Simulation summary

[vdW-DF-cx] Pt5Sc (P6/mmm, hexagonal) (remark: doubtful: it includes the strain energy of another functional's geometry): formation energy = -0.4 eV/atom
[BEEF-vdW] Sc4AsTe2Se2 (C2/m, monoclinic): formation energy = -1.3 eV/atom
[PBEsol] ordered Rb0.4Na0.6Br (C2/m, monoclinic): formation energy = -1.7 eV/atom
[PBEsol] Co2Pt2Ni7 (C2/m): formation energy = 0.0 eV/atom
[PBEsol] K2RbH2F (I4/mmm, tetragonal): formation energy = -1.0 eV/atom
[MACE-MPA-0 (machine-learned potential)] SnZrCa2P3N (Pm, monoclinic): formation energy = -0.8 eV/atom
[r2SCAN] RhLiS2 (P-3m1, trigonal): formation energy = -1.0 eV/atom
[MACE-MPA-0 (machine-learned potential)] TcBa3O6 (C2/m, monoclinic): formation energy = -2.4 eV/atom
[MS-B86bl] barium stannate (R-3c, rhombohedral): formation energy = -2.1 eV/atom
[rVV10] Mo2WS4Te2 (Cm, monoclinic), 2D slab, 1 layer: formation energy = -0.6 eV/atom
[MACE-MPA-0 (machine-learned potential)] RhAuGeSe4 (Imma, orthorhombic): formation energy = -0.3 eV/atom
[HSE06] Ru3NbTi2 (P4/mmm, tetragonal): formation energy = -0.8 eV/atom
[PET-OMat-S (machine-learned potential)] AlCo2Ti (Imm2, orthorhombic): formation energy = -0.4 eV/atom; vs experiment: AlCo2Ti (Fm-3m): formation enthalpy -220 kJ/mol (powder, 298 K, high-temperature direct synthesis calorimetry)
[PBEsol] Sc3TiN4 (Pm-3m): formation energy = -2.0 eV/atom
[r2SCAN+D3(BJ)] Y2NO (R-3m) (remark: doubtful: it includes the strain energy of another functional's geometry): formation energy = -2.7 eV/atom
[r2SCAN+rVV10] Pd2BaP4 (I4/mmm, tetragonal) (remark: doubtful: it includes the strain energy of another functional's geometry): formation energy = -0.8 eV/atom